Simulation summary

GaZnAgSe3 (Cm) (+0.5% strain applied along the [010] axis) was studied in DFT-r2SCAN, where its calculated VBM–CBM gap equals 0.54 eV.
Within DFT-r2SCAN, Co8WTiTa2 (P-4m2) (under 6 GPa) is found to have a density of states within about 0.4 eV of the Fermi energy of 1.054 states/eV per atom, a spin polarisation in the vicinity of the Fermi level of -13.11 % and a max. atomic spin moment m_s of 1.493 μ_B.
BiInS2 (R-3m) was studied in DFT-r2SCAN, where its a equals 3.753 angstrom, its lattice parameter c equals 25.35 angstrom, its mass density equals 6.251 g/cm3, its nearest-neighbor distance averaged over all atoms equals 2.650 angstrom, its distance from bismuth to the closest atom in its first coordination shell equals 2.770 angstrom and its longest Bi–neighbour distance in the first coordination sphere equals 2.770 angstrom.
Within DFT-r2SCAN, LaTiO3 (P3m1) is found to have a mass density of 5.888 g/cm3, a nearest-neighbor distance averaged over all atoms of 2.170 angstrom, an a of 3.643 angstrom, a lattice parameter c of 5.759 angstrom and an average Ti-site bond length (4 nearest neighbors) of 2.078 angstrom.
Co9Fe7 (I4/mmm) was studied in DFT-r2SCAN, where its net magnetic moment μ equals 0.59 μ_B/atom.
Within PBEsol+DMFT, Nb2NiLaO7Br (P4/mmm) is found to have a max. long-lived d moment (PM state) of 1.834 μ_B and an instantaneous d-shell moment (maximum over sites) of 1.891 μ_B.
Within AK13, tetragonal SrTiO3 (I4/mcm) (-0.75% biaxial strain in the (110) plane) is found to have a calculated minimum vertical band gap of 2.362 eV. In experiments on unstrained SrTiO3 (perovskite, I4/mcm), the band gap is 3.26 eV (single crystal, 3 K, optical absorption).
PbSrSe2 (P4/mmm) was studied in DFT-PBEsol, where its calculated VBM–CBM gap equals 0.75 eV.
Within EAM (force field), Al7Mo6 (R-3m) (remark: doubtful: it relaxed to a cell whose proportions differ from the given one's by over 8%) is found to have an elastic stiffness constant C44 of 60.10 GPa, a Voigt-Reuss-Hill Poisson ratio ν_VRH of 0.320, a v_L (polycrystal) of 6.531 km/s, a polycrystalline transverse sound velocity of 3.363 km/s and a Debye temperature from elastic constants of 442.8 K.
Within DFT-HSE06, ordered Mg0.5Zn0.5Se (Pmc2_1) is found to have an a of 4.114 angstrom, a lattice parameter b of 7.151 angstrom, a lattice parameter c of 6.719 angstrom, a mass density of 4.161 g/cm3 and a nearest-neighbor distance averaged over all atoms of 2.494 angstrom.
Sn2Ir2SeS (Pc) (+2.4% biaxial strain parallel to (010)) was studied in DFT (LDA), where its calculated minimum vertical band gap equals 0.676 eV.
GaCuZr (P6_3/mmc) was studied in DFT-HSE06, where its density of states within about 0.2 eV of the Fermi energy equals 0.566 states/eV per atom.
Within DFT-PBEsol, ZnO (R3m) is found to have a directionally averaged hole effective mass (harmonic mean) of 0.384 m_0. Measurements on ZnO (wurtzite, P63mc) find a hole mass of 0.59 m_e (single value).
CoNi4Sc (F-43m) was studied in OFR2, where its density of states within about 0.2 eV of the Fermi energy equals 1.192 states/eV per atom, its spin polarisation in the vicinity of the Fermi level equals -43.74 % and its max. atomic spin moment m_s equals 1.745 μ_B.
IrZrAs (P4/nmm) was studied in PET-OMat-S (machine-learned potential), where its volume per atom equals 20.5 Å³/atom.
Mo3Ta4 (I4/mmm) (uniaxially strained by +2% along [100], zero transverse strain) was studied in revTPSS, where its density of states within about 0.2 eV of the Fermi energy equals 0.837 states/eV per atom, its energy relative to the unstrained structure equals 6.633 meV atom⁻¹ and its uniaxial stress (tension positive) equals 6.817 GPa.
Within DFT-HSE06, LaRbCs2F6 (Fm-3m) is found to have an electron band mass of 0.50 m_0.
Within HSE06+D3, InSH (Pm) (+2% uniaxial strain along [001], other dimensions held) is found to have a nearest-neighbor distance averaged over all atoms of 1.928 angstrom, a distance from sulfur to the closest atom in its first coordination shell of 2.519 angstrom and a longest S–neighbour distance in the first coordination sphere of 2.529 angstrom.
Within DFT-HSE06, Zn3Hg3Se4Te2 (Cm) (+1.6% biaxial strain parallel to (100)) is found to have a volume per atom of 28.6 Å³/atom.
ordered MgS0.2Te0.8 (Imm2) was studied in DFT-PBEsol, where its mass density equals 3.574 g/cm3, its nearest-neighbor distance averaged over all atoms equals 2.655 angstrom, its a equals 4.436 angstrom, its lattice parameter b equals 22.35 angstrom, its lattice parameter c equals 6.224 angstrom and its average Mg-site bond length (4 nearest neighbors) equals 2.722 angstrom.
InB2N3 (P6_3/m) was studied in r2SCAN+rVV10, where its a equals 4.880 angstrom, its lattice parameter c equals 6.378 angstrom, its mass density equals 4.506 g/cm3 and its nearest-neighbor distance averaged over all atoms equals 1.560 angstrom.
Within DFT-r2SCAN, TaVNi6 (Pmm2) (+2.4% biaxial strain in the (010) plane) is found to have a longest Ni–neighbour distance in the first coordination sphere of 2.696 angstrom and a lattice strain Δd/d_0 of the (010) planes of -1.634 %.
ScNa3Cl6 (R3) was studied in DFT-PBEsol (remark: doubtful), where its directionally averaged hole effective mass (harmonic mean) equals 1.551 m_0.
K5H4Br (R-3m) was studied in DD-r2SCANH, where its calculated minimum vertical band gap equals 6.291 eV and its median ħω of optical transitions equals 10.51 eV.